{"formula": "CuIn4AuSn4", "sg": "C2", "case": "+0.75% biaxial strain in the (001) plane", "xc": "DFT (PBEsol)", "average volume per atom [Å^3/atom]": 23.8}
{"formula": "TiMo", "sg": "Imma", "xc": "DFT (PBE)", "average volume per atom [Å^3/atom]": 16.1}
{"formula": "cubic Laves phase MgZn2", "xc": "RPBE", "average volume per atom [Å^3/atom]": 17.0, "experiment": "MgZn2 (P63/mmc): volume = 16.23 Å³/atom (diffraction)"}
{"formula": "Ga2AlP2Sb", "sg": "Imm2", "xc": "r2SCAN meta-GGA", "average volume per atom [Å^3/atom]": 23.0}
{"formula": "PdNiIn3", "sg": "P3m1", "case": "+1.5% strain applied along the [0001] axis", "xc": "DFT (PBEsol)", "average volume per atom [Å^3/atom]": 18.6}
{"formula": "Mn2FeCo", "sg": "Pmm2", "case": "+2% strain applied along the [001] axis", "xc": "DFT (PBE)", "remark": "doubtful", "average volume per atom [Å^3/atom]": 10.5}
{"formula": "PtTe2", "sg": "P-3m1", "xc": "vdW-DF-cx", "average volume per atom [Å^3/atom]": 25.2, "experiment": "volume = 24.43 Å³/atom (diffraction)"}
{"formula": "Ga3As2Bi", "sg": "I-4m2", "xc": "r2SCAN meta-GGA", "average volume per atom [Å^3/atom]": 25.7}
{"formula": "VFe2Si", "sg": "Fm-3m", "xc": "PET-OMat-S (machine-learned potential)", "average volume per atom [Å^3/atom]": 11.1, "experiment": "volume = 11.15 Å³/atom (diffraction)"}
{"formula": "TaSTe", "sg": "F-43m", "xc": "DFT (PBEsol)", "average volume per atom [Å^3/atom]": 23.7}
{"formula": "CuMgO2", "sg": "P-6m2", "xc": "RPBE", "average volume per atom [Å^3/atom]": 11.8}
{"formula": "AuCr2GaO4", "sg": "C2/m", "case": "+1% biaxial strain in the (001) plane", "xc": "SevenNet-0 (machine-learned potential)", "remark": "not the ground state", "average volume per atom [Å^3/atom]": 12.1}
{"formula": "CoPt3GeSi3", "sg": "Pm", "xc": "LAK", "average volume per atom [Å^3/atom]": 14.8}
{"formula": "zinc silicon nitride", "sg": "R3m", "xc": "MS2", "average volume per atom [Å^3/atom]": 10.4}
{"formula": "ordered W0.5Mo0.5O3", "sg": "P4/mmm", "xc": "SevenNet-0 (machine-learned potential)", "average volume per atom [Å^3/atom]": 14.3}
{"formula": "NaFeVO4", "sg": "Cmcm", "xc": "PBE+U", "average volume per atom [Å^3/atom]": 12.8}
{"formula": "Li8S3O", "sg": "Pm-3m", "case": "+1.5% biaxial strain in the (001) plane", "xc": "DFT (PBEsol)", "average volume per atom [Å^3/atom]": 13.6}
{"formula": "ZrSnO4", "sg": "C2", "xc": "r2SCAN meta-GGA", "average volume per atom [Å^3/atom]": 24.7}
{"formula": "niobium indium carbide MAX phase", "sg": "P63/mmc", "case": "(11-20) biaxial strain, ε = +0.75%", "xc": "r2SCAN meta-GGA", "average volume per atom [Å^3/atom]": 16.0}
{"formula": "CoFe", "sg": "P-6m2", "xc": "MEAM (force field)", "remark": "not the ground state", "average volume per atom [Å^3/atom]": 11.4, "experiment": "CoFe (Pm-3m): volume = 11.66 Å³/atom (diffraction)"}
{"formula": "ScBN2", "sg": "P-6m2", "xc": "DFT-LDA", "average volume per atom [Å^3/atom]": 10.3}
{"formula": "Ga2AlAs3", "sg": "P3m1", "case": "(0001) biaxial strain, ε = -2.25%", "xc": "DFT (PBEsol)", "average volume per atom [Å^3/atom]": 22.0}
{"formula": "wurtzite cadmium(II) telluride", "sg": "P63mc", "xc": "revPBE", "average volume per atom [Å^3/atom]": 37.6, "experiment": "CdTe (F-43m): volume = 34.01 Å³/atom (diffraction)"}
{"formula": "YCu4Al8", "sg": "I4/mmm", "case": "+3% biaxial strain in the (001) plane", "xc": "DFT (PBEsol)", "average volume per atom [Å^3/atom]": 15.6}